First-principles data

AM05 gives tetragonal InAlP₂ (space group P4̄m2, No. 115) a direction-averaged hole mass mh (harmonic mean) of 0.256 mₑ.
optB86b-vdW gives Nb (space group Im-3m) (-0.75% biaxial strain in the (001) plane) a density of states within about 0.2 eV of the Fermi energy of 1.494 states/eV per atom, a mean carrier speed at the Fermi energy of 5.674 10⁵ m/s, a direction-averaged Drude plasma frequency of 9.441 eV, an in-plane Drude plasma frequency of 9.477 eV, an intraband plasma energy for polarisation parallel to the c axis of 9.367 eV and a ρ × λ (directional average) of 3.818 10⁻¹⁶ Ω m². Experimentally, unstrained Nb (Im-3m) has a plasma energy of 7.21 eV (from infrared Drude fit, optical), a plasma energy of 7.91 eV (from infrared Drude fit, optical) and a product of resistivity and mean free path of 3.72 10⁻¹⁶ Ω m² (the material constant of Mayadas et al.).
PBE gives InAlPSb (space group P3m1) (on the lattice of GaAlPSb) a calculated band-gap energy of 0.0 eV.
LDA predicts that A15 Mo₃Al (at 6 GPa) has a density of states within about 0.2 eV of the Fermi energy of 0.378 states/eV per atom.
r2SCAN gives HfZrC (space group R3m) an intrinsic resistivity at 300 K of 30 micro-ohm cm.
r2SCAN predicts that rock-salt zirconium(III) nitride (at 8 GPa) has an electron-phonon coupling constant λ of 0.794 and an electron mean free path λ (300 K) of 5.342 nm. Experimentally, ZrN (Fm-3m) at ambient pressure has an electron–phonon coupling constant of 0.67.
GLLB-SC gives rhombohedral aluminum trihydride (space group R3̄c, No. 167) a calculated band-gap energy of 5.5 eV. As measured, it has an optical gap of 3.72 eV (powder, UV-vis diffuse reflectance absorption edge).
PBE gives B2 PdCu (space group Pm-3m) a mean carrier speed at the Fermi energy of 3.588 10⁵ m/s, a direction-averaged Drude plasma frequency of 5.693 eV and a ρ × λ (directional average) of 9.751 10⁻¹⁶ Ω m².
PBEsol predicts that hexagonal LaLiSi (space group P6₃/mmc, No. 194) has a stiffness matrix element C44 of 47.56 GPa, a direction-averaged Drude plasma frequency of 1.816 eV, an in-plane Drude plasma frequency of 1.986 eV, an intraband plasma energy for polarisation parallel to the c axis of 1.417 eV, a ρ × λ (directional average) of 63.08 10⁻¹⁶ Ω m² and a basal-plane resistivity scaling figure of merit (ρ0λ) of 59.36 10⁻¹⁶ Ω m².
r2SCAN+rVV10 gives hcp lanthanum metal an average volume per atom of 37 Å^3/atom. Experiment gives La (Fm-3m) a volume of 37.13 Å³/atom (diffraction).
optB88-vdW gives chalcopyrite lithium gallium ditelluride (at 2 GPa) a direction-averaged hole mass mh (harmonic mean) of 0.313 mₑ.
WC predicts that trigonal GaBP₂ (space group P3m1, No. 156) (at 6 GPa) has an average volume per atom of 15 Å^3/atom.
PBE+D3(BJ) predicts that cubic SrF2 (space group Fm-3m) (-0.8% biaxial strain in the (001) plane) has a calculated minimum direct energy gap of 7.077 eV.
PBEsol predicts that trigonal InAlN₂ (space group P3m1, No. 156) (-3.6% biaxial strain in the (10-10) plane) has an average volume per atom of 12 Å^3/atom.
r2SCAN predicts that rock-salt barium monosulfide (space group Fm3̄m, No. 225) (+2.4% biaxial strain in the (001) plane, other dimensions held) has a calculated minimum direct energy gap of 2.681 eV. Experimentally, unstrained BaS (NaCl type, Fm-3m) has a smallest direct gap of 3.94 eV (single crystal, 2 K, direct gap at X point).
PET-OMAD-S (machine-learned potential) gives B2 RuAl (space group Pm-3m) (at 3 GPa) a G_VRH of 103.5 GPa, a VRH Young's modulus of 268.0 GPa, a stiffness matrix element C11 of 316.8 GPa, a stiffness matrix element C12 of 168.2 GPa, a stiffness matrix element C44 of 129.2 GPa and a Hill-averaged Poisson ratio of 0.295. Experiment gives RuAl (Pm-3m) at ambient pressure a shear modulus of 106 GPa (polycrystal, experimental column of Table 8), a Young's modulus of 267 GPa and a Poisson's ratio of 0.28 (polycrystal, experimental column of Table 8).
PBEsol gives cubic In₃W (space group Fm3̄m, No. 225) an enthalpy of formation of 0.9 eV atom⁻¹.
r2SCAN gives hexagonal TaNbN₂ (space group P6̄m2, No. 187) an average volume per atom of 11 Å^3/atom.
rev-vdW-DF2 gives Li4I3Cl (space group Pm-3m) (remark: doubtful: it includes the strain energy of another functional's geometry) an enthalpy of formation of -1.6 eV atom⁻¹.
PBE predicts that B2 BePd (space group Pm-3m) has a density of states within about 0.2 eV of the Fermi energy of 0.403 states/eV per atom and a mean carrier speed at the Fermi energy of 6.016 10⁵ m/s.
PET-OMat-S (machine-learned potential) predicts that orthorhombic FeSeS (space group P2₁2₁2, No. 18) (2 + 2 superlattice) has an incompressibility of 128 GPa.
GW (G0W0@PBE) predicts that cubic cadmium difluoride (at 12 GPa) has a calculated minimum direct energy gap of 6.509 eV. Experiment gives CdF2 (Fm-3m) at ambient pressure a smallest direct gap of 8.4 eV.
PET-OMAD-S (machine-learned potential) predicts that zhangpeishanite (BaFCl) (at 3 GPa) has an average volume per atom of 21 Å^3/atom. Experiment gives BaFCl (P4/nmm) at ambient pressure a volume of 23.25 Å³/atom (diffraction).
PBEsol predicts that rhombohedral WTiC (space group R3m, No. 160) has an average volume per atom of 12 Å^3/atom.
PBE predicts that B2 LuHg has an average volume per atom of 24 Å^3/atom. Experiment gives it a volume of 23.46 Å³/atom (diffraction).
PET-MAD-S 1.6 (machine-learned potential) predicts that PdTe2 (space group P-3m1) (-4.5% uniaxial strain along [11-20]) has a strain energy per atom of 10.74 meV/atom and a uniaxial tensile stress (negative in compression) of -2.736 GPa.
PBEsol gives zinc-blende cadmium(II) telluride (remark: without LO-TO splitting) a highest optical phonon frequency at Γ of 142 cm-1. Experimentally, CdTe (F-43m) has a highest zone-centre phonon of 141 cm⁻¹ (Raman scattering).
PBE gives rhombohedral HfSiC₂ (space group R3m, No. 160) (+2.4% biaxial strain in the (0001) plane, other dimensions held) (remark: doubtful) a conduction-band effective mass of 0.68 mₑ.
r2SCAN predicts that rock-salt tantalum(IV) carbide (space group Fm3̄m, No. 225) has an average volume per atom of 11 Å^3/atom. Experimentally, TaC (Fm-3m) has a volume of 11.04 Å³/atom (diffraction).
SevenNet-0 (machine-learned potential) predicts that MoP (space group P-6m2) (at 2 GPa) has an average volume per atom of 14 Å^3/atom. Measurements on MoP (P-6m2) at ambient pressure find a volume of 14.35 Å³/atom (diffraction).
PBEsol predicts that AuCu3-type YIn₃ (space group Pm3̄m, No. 221) (+1% biaxial strain in the (001) plane, other dimensions held) has an intrinsic resistivity at 300 K of 14 micro-ohm cm. In experiments on unstrained YIn3 (Pm-3m), the resistivity is 8 μΩ cm (single crystal, 295 K, four-wire resistance).
rSCAN predicts that tetragonal TiSiC₂ (space group P4̄m2, No. 115) (-1% biaxial strain in the (110) plane) has a conduction-band effective mass of 0.52 mₑ.